Simulation summary

| compound | symmetry | system | experimental value | functional | remark | result |
|---|---|---|---|---|---|---|
| orthorhombic BaGeO3(1 0 0) surface | - | 9.1 Å thick film | - | HSE12 | - | theoretical Eg (direct) 5.715 eV |
| Al6MoTi | P4/mmm | Si-for-Al substitution (SiAl) (next to 8 Al and 4 Ti), 1 out of 24 | - | SCAN | doubtful: it includes the strain energy of another functional's geometry | substitution energy 0.05 eV |
| Co2Na5S4Br | I4mm | - | - | DFT (PBEsol) | - | maximum spin magnetic moment on a single atom 1.733 Bohr magnetons |
| double perovskite WFeBa2O6 | Fm-3m | - | WFeBa2O6 (I4/m): ordered moment 3.49 μB (for Fe, 10 K, neutron powder diffraction) | r²SCAN+rVV10 | - | DOS near EF (about ±0.4 eV) 0.243 states/eV per atom; spin polarization P close to the Fermi level -99.71 %; maximum spin magnetic moment on a single atom 3.760 Bohr magnetons |
| marcasite-type RuN2 | - | Zn-for-Ru substitution (ZnRu), 1 out of 8 | - | SevenNet-0 (machine-learned potential) | - | substitution energy -0.35 eV |
| ordered K0.5Na0.5SnCl3 | R3 | neutral Sn vacancy (VSn) (6-fold site), 40-atom simulation cell | - | RS-DDH | - | theoretical gap between the highest occupied and lowest unoccupied levels 2.361 eV |
| InAg2NaCl6 | R3 | Cd-for-In substitution (CdIn), dopant: Cd, 25% | - | MS1 | - | maximum spin magnetic moment on a single atom 0.131 Bohr magnetons |
| AgPSe | Pnma | - | - | PET-MAD-S 1.6 (machine-learned potential) | - | G_Hill 12.02 GPa; Hill-averaged Young's modulus 33.32 GPa; Poisson's ratio from the Hill-averaged bulk and shear moduli 0.386; vL (polycrystal) 3.505 km/s; vt (polycrystal) 1.513 km/s; elastic Debye temperature θD 179.1 K |